First-principles data

crystal; symmetry; case; experimental value; functional; remark; result
B2NAs; C2/m; (010) surface, 3.9 Å film; -; PET-MAD-S 1.6 (machine-learned potential); -; surface energy γ 1.32 J/m2
GaN (gallium nitride); -; point defect V_N (q = 0), +2% biaxial (0001) strain, 36-atom supercell, Ga-rich conditions; -; GGA-PBE; doubtful: it includes the strain energy of another functional's geometry; E_f 2.63 eV
CuO (cupric oxide); -; (101)-oriented slab, thickness of about 8 Å, with substitution of the outermost O by S; -; DFT-LDA; -; "density of states N(E) averaged over approximately EF ± 0.2 eV 0.522 states/eV per atom; largest single-site spin moment (m_max) 0.000 μ_B"
MnWO4; P2/c; (001) surface, 10.0 Å film; -; GGA-PBE; -; largest single-site spin moment (m_max) 4.875 μ_B
trigonal Ga₃P₂As(11-20) surface; P3m1, No. 156; film 7.7 angstroms in thickness; -; HSE06@PBE; -; calculated minimum vertical band gap 2.204 eV
rhombohedral ordered Ba₀.₅Sr₀.₅F₂; R-3m, No. 166; -; -; GGA-PBE; -; mean atomic volume 18.6 Å3/atom
orthorhombic ordered Na₂Zn₀.₅Cd₀.₅S₂(001) surface; I222, No. 23; film 10.9 angstroms in thickness; -; HSE06@PBE; -; EA 2.43 eV
monoclinic NaBiZrTiO₆; Cm, No. 8; -; -; GGA-PBE; -; "polycrystalline shear wave velocity 2.260 km s⁻¹; θD^el 294.0 K"
orthorhombic AuGa; Pnma, No. 62; point defect Pt_Au, 25% Pt-doped; -; GGA-PBE; -; "unit-cell parameter a 6.123 Å; length of lattice vector b 3.621 Å; c 6.451 Å; ⟨d⟩ from the doped site to its 10 NNs 2.807 Å; change in cell volume per atom -3.520 %"
cubic ordered Zn₀.₂₅Cd₀.₇₅Se; P-43m, No. 215; point defect Hᵢ (q = 0), 32-atom supercell, referenced to the pure elements; -; PET-OMat-S (machine-learned potential); -; E_f 1.22 eV
GeTe; -; (11-20) film, about 13 Å thick, with Cd for the outermost Ge; -; RPBE; -; EA 4.08 eV
tetragonal CaWO₄ (calcium tungstate); I4₁/a, No. 88; -; volume 13.04 Å³/atom (298 K, diffraction); GGA-PBE; -; mean atomic volume 13.6 Å3/atom
CuInSe2; R3m; (11-20) surface, 6.2 Å film; -; GGA-PBE; -; "mean NN distance 2.451 Å; distance between the top and bottom atomic planes of the slab 4.646 Å; minimum distance between any two atoms 2.361 Å"
monoclinic ordered Ba₀.₅Ca₀.₅Sb₂; Pm, No. 6; point defect Ge_Sb (site 4 of 4), sublattice concentration 1/16; -; r²SCAN; -; density of states N(E) averaged over approximately EF ± 0.4 eV 0.208 states/eV per atom
monoclinic ordered Ga₀.₇₅Al₀.₂₅As(010) surface; Cm, No. 8; film 8.1 angstroms in thickness; -; GGA-PBE; -; EA 3.84 eV
CdI2-type cobalt dioxide; -; 2D form, 2-layer; -; vdW-DF-cx; -; vacuum work function 7.70 eV